First-principles data

1. Ti4V2Ge5 (Ibam): DFT-r2SCAN E_form -0.65 eV atom⁻¹
2. Sr24Hf3MoO32 (P4/mmm): DFT-r2SCAN (remark: the magnetic order is undecided) total magnetic moment per atom 0.03 μB/atom
3. Mg2Ag6Ga (P4_2/mnm): DFT (LDA) total magnetic moment per atom 0.00 μB/atom
4. YMoC2(001) (Pnma): DFT-r2SCAN E_vac − EF 4.43 eV
5. CdSb4Se7 (P-3m1): r2SCAN+D4 bulk modulus 35 GPa
6. tetragonal zircon bismuth orthovanadate (I4_1/amd): DFT-r2SCAN mean atomic volume 14.3 Å³/atom; vs lab value: volume = 14.63 Å³/atom (diffraction)
7. YTa(PO4)2(SO4) (Cc): DFT-r2SCAN calculated energy band gap 3.66 eV
8. GdNiSi2 (Cmcm), (131) surface: RPBE RPBE ΔE_ads(*H) -0.10 eV, RPBE Ead(OH) -0.74 eV, RPBE ΔΔE_ads (H − OH) 0.64 eV